At the r2SCAN+rVV10 level, rhombohedral thallium thulium telluride (TlTmTe2) [No. 166] shows an enthalpy of formation of -1.2 eV atom⁻¹. At the r2SCAN meta-GGA level, tetragonal La5Ru4P4O6 [No. 139] shows a K0 of 91 GPa. At the r2SCAN meta-GGA level, the (0 1 0) surface of orthorhombic praseodymium osmium silicide (PrOs4Si2) [No. 65] shows a surface energy of 1.6 J m-2. At the r2SCAN meta-GGA level, monoclinic sodium lead nickel oxide (Na2PbNiO4) [No. 15] shows a maximum magnetic moment on an individual atom of 1.61 μB, a magnetisation μ0M of 0.00 T and an E(lowest non-FM order) − E(FM) of -1 meV per magnetic atom. At the r2SCAN with the gap of G₀W₀@r2SCAN, with independent particles level, rhombohedral Ca3Zn4ON4 [No. 166] (gap: G0W0, wavelength: 193, period: 100, width: 30, height: 150) shows a film refractive index at 193 nm of 2.32 and a k (film, λ = 193 nm) of 1.21. At the r2SCAN+U level, the (102) surface of TlV3O8 [P21/m] shows a surface energy of 0.3 J m-2. According to r2SCAN meta-GGA, trigonal silver scandium selenide (AgScSe2) [No. 164] has a density ρ of 5.91 g/cm^3, a signed distance to the hull of all other phases (positive above) of -1 meV/atom and a cohesive energy per atom of 4.27 eV atom⁻¹. Experimentally, AgScSe2 (orthorhombic, AgErSe2 type, P212121) has a density of 5.33 g/cm³ (X-ray density). According to r2SCAN+rVV10, the (011) surface of alpha-NF3 [Pnma] has a surface energy of 0.1 J m-2. At the HSEsol level, tetragonal calcium samarium selenide (CaSm2Se4) [No. 122] shows a high-frequency dielectric constant ε∞ of 8.01, a frequency of the lowest Γ-point optical mode of 71 cm⁻¹ and a max. Gamma-point phonon frequency (incl. LO/TO splitting) of 236 cm⁻¹. At the r2SCAN+rVV10 level, orthorhombic Sn3SbTe2 [No. 71] shows a calculated band gap Eg of 0.0 eV. At the r2SCAN+rVV10 level, Ba(IO3)2·H2O [P-1] shows a pressure derivative of the average refractive index (dn/dP) of 21.91 10⁻³ per GPa, a maximum stress-optic constant C of 31.9 per TPa, a maximum M2 (longitudinal acoustic mode) of 29.28 10⁻¹⁵ s³/kg and a maximum Brillouin figure of merit n⁷p²/(ρv) of 400.1 10⁻⁹ m² s/kg. At the r2SCAN meta-GGA level, the (110) surface of CaMnSb3 [Pbcm] shows a surface energy of 0.5 J m-2. According to r2SCAN meta-GGA, the (1 1 0) surface of cubic cobalt scandium telluride (CoScTe) [No. 216] (without spin polarization) has an IP of 3.6 eV. According to r2SCAN meta-GGA, cubic copper beryllium silicide (Cu12Be3Si4) [No. 220] has an enthalpy of formation of -0.1 eV atom⁻¹. According to r2SCAN+rVV10, orthorhombic AlSiP3 [No. 62] has a K0 of 80 GPa. At the r2SCAN meta-GGA level, hexagonal lithium aluminum boride (LiAlB4) [No. 191] shows a rigidity modulus of 113 GPa and an E-modulus of 265 GPa. At the r2SCAN meta-GGA level, trigonal Nb2CH [No. 164] (spin-orbit: if heavy) shows a r2SCAN resistivity of a square wire of width 8 nm at room temperature, including any spin-orbit correction of 23.4 μΩ·cm. According to r2SCAN meta-GGA, orthorhombic NiGeTe [No. 29] has a volume of 19 Å3/atom. At the GW (G₀W₀@r2SCAN) level, rhombohedral indium monosulfide [No. 160] (start: r²SCAN) shows a calculated band gap Eg of 1.8 eV. In the lab, InS (β, orthorhombic, Pnnm) shows a band gap of 2.07 eV (indirect). According to an independent-particle absorption spectrum (r2SCAN+rVV10, shifted to HSE06's gap), hexagonal Rb2Cu2SeS [No. 187] has a calculated absorption onset offset E_onset − Eg of 0.02 eV, a double refraction for 589 nm light of 0.563 and a n(589 nm) of 2.51. According to r2SCAN meta-GGA, tetragonal niobium ruthenium boride (Nb2RuB2) [No. 128] has a density ρ of 8.64 g/cm^3, a signed distance to the hull of all other phases (positive above) of 32 meV/atom, a cohesive energy per atom of 6.98 eV atom⁻¹ and a DOS at EF of 0.54 per eV per atom. At the HSE06 hybrid DFT level, tetragonal Ag2MgGeTe4 [No. 121] shows an enthalpy of formation of -0.4 eV atom⁻¹. According to Boltzmann equation in PET-MAD, on a structure that the potential relaxed and DFT didn't, trigonal Sr3PtGe2Te3O18 [No. 149] (temperature: 300) has a τ_4ph⁻¹/τ_tot⁻¹ for heat-carrying phonons at room temperature (machine-learned potential, Boltzmann equation) of 3.5 %, a mean free path above which phonons carry half of the heat at room temperature (Boltzmann transport, machine-learned potential) of 24.8 nm, a κ_lat (a axis, 300 K, MLIP-BTE) of 7.23 W/(m K), a MLIP-based phonon thermal conductivity in the b direction at room temperature from Boltzmann transport theory of 7.23 W/(m K) and a c-axis lattice thermal conductivity at room temperature from the Boltzmann transport equation with a machine-learned potential of 2.99 W/(m K). According to r2SCAN meta-GGA, monoclinic Cu2Ga2SeS3 [No. 5] has a net spin moment of 0.0 μB per atom. At the r2SCAN meta-GGA level, the (2 0 -1) surface of monoclinic magnesium aluminum fluoride (Mg2AlF7) [No. 12] shows a surface energy of 0.3 J m-2. At the evGW0 level, BeGeN2 [P-4m2] shows a calculated band gap Eg of 5.0 eV. In the lab, BeGeN2 (Pmc21) shows a band gap of 4.9 eV (powder, diffuse reflectance). At the r2SCAN meta-GGA level, B2 FeCo shows a density ρ of 8.36 g/cm^3, a signed distance to the hull of all other phases (positive above) of -21 meV/atom, a cohesive energy per atom of 4.90 eV atom⁻¹ and a DOS at EF of 0.32 per eV per atom. Measurements on it find a density of 8.2 g/cm³ (wairauite). According to DFT (PBEsol), tetragonal bismuth scandium oxide (BiSc2O2) [No. 139] has a lowest principal resistivity ρ_min at room temperature (phonon scattering only) of 23.41 μΩ·cm, an electrical resistivity anisotropy ratio (max/min) of 171.81, a phonon-limited electrical resistivity at 77 K from the Ziman formula of 8.49 μΩ·cm, a phonon-limited (1/ρ)(dρ/dT) at room temperature of 0.338 % per K, a Drude scattering time τ at room temperature of 5.6 fs and a plasma frequency (PBEsol) of 4.99 eV. According to r2SCAN meta-GGA, ThCr2Si2-type TlCo2S2 [I4/mmm] has a maximum magnetic moment on an individual atom of 2.17 μB, a magnetisation μ0M of 0.00 T, a spin polarization ratio at the Fermi energy (absolute value) of 0.00 % and an E(lowest non-FM order) − E(FM) of -8 meV per magnetic atom. In the lab, it shows an ordered moment of 0.82 μB (for Co, saturated moment per Co) and a net moment of 0.328 μB/atom (from the saturation magnetisation). According to r2SCAN+U, the (021) surface of NaCuO2 [Cmcm] has a surface energy of 0.5 J m-2. According to DFT (PBEsol), the (1 1 1) surface of cubic intermetallic ZrNb2W [No. 225] has an electron work function of 3.5 eV. According to r2SCAN+rVV10, the (0 1 0) surface of orthorhombic lead platinum selenide (PbPtSe) [No. 29] has an electron work function of 5.4 eV.